Calculated properties

CuInTe2 (I-42d) was studied in vdW-DF-cx, where its bulk elastic modulus equals 49 GPa. Experiment gives it a bulk modulus of 36 GPa.
Within PBE, orthorhombic CoP is found to have a site-resolved spin magnetic moment of Co of 0.00 μ_B.
pyrochlore Cd2O7Re2 was studied in r2SCAN0, where its calculated band gap equals 0.00 eV. In the lab, it shows a band gap of 0 eV (pyrochlore, a metal, no gap).
tetragonal SeTl was studied in HSE06, where its calculated band gap equals 0.92 eV. In experiments on it, the band gap is 0.74 eV (298 K).
defect chalcopyrite Ga2S4Zn (I-4) was studied in LDA, where its average volume per atom equals 19.7 Å³ per atom.
braunite (Mn7O12Si) was studied in vdW-DF3-opt2 (remark: in its own antiferromagnetic order), where its net magnetization equals 0.00 μB/atom.
B2 RuTi was studied in vdW-DF2, where its unit-cell parameter a equals 3.142 angstrom. When RuTi (Pm-3m) is measured, a = 3.06 Å.
Within r2SCAN+rVV10, L12 Pt3Sc (Pm-3m) is found to have a net magnetization of 0.00 μB/atom.
Within rVV10, CdCl2-type Cl2Ni is found to have a site-resolved spin magnetic moment of Ni of 1.48 μ_B. Experiment gives it an ordered moment of 2.11 μB (CdCl2 type, for Ni).
galena (PbS) (Fm-3m) was studied in LAK, where its longitudinal sound velocity equals 3.63 km/s, its shear sound velocity equals 2.06 km/s and its T_Debye equals 220 K. As measured, PbS (Fm-3m) has a longitudinal speed of sound of 3.77 km/s (galena, mean value for mineral), a transverse speed of sound of 1900 m/s (300 K, ultrasonic pulse-echo) and a Debye temperature of 227 K (200 K, calorimetric).
Within OFR2, kesterite-type Cu2GeS4Zn is found to have a ΔHf of -0.50 eV per atom.
Within LDA, tetragonal zircon BiO4V is found to have a ΔHf of -2.23 eV per atom.
Within r2SCAN, at 300 K with vibrations, calcite (CCaO3) is found to have an average volume per atom of 12.4 Å³ per atom. In experiments on CCaO3 (R-3c), the volume is 12.24 Å³/atom (diffraction).
Within rev-vdW-DF2, trigonal Bi2Br9Cs3 is found to have a ΔHf of -1.28 eV per atom.
Within r2SCAN+D3, CoSb3 (Im-3) is found to have a ΔHf of -0.16 eV per atom. Experiment gives it a formation enthalpy of -66 kJ/mol, or -0.17 eV/atom (298 K, thermochemical tables).
CsGeSe4Sm (P212121) was studied in optB88-vdW, where its ΔHf equals -1.21 eV per atom.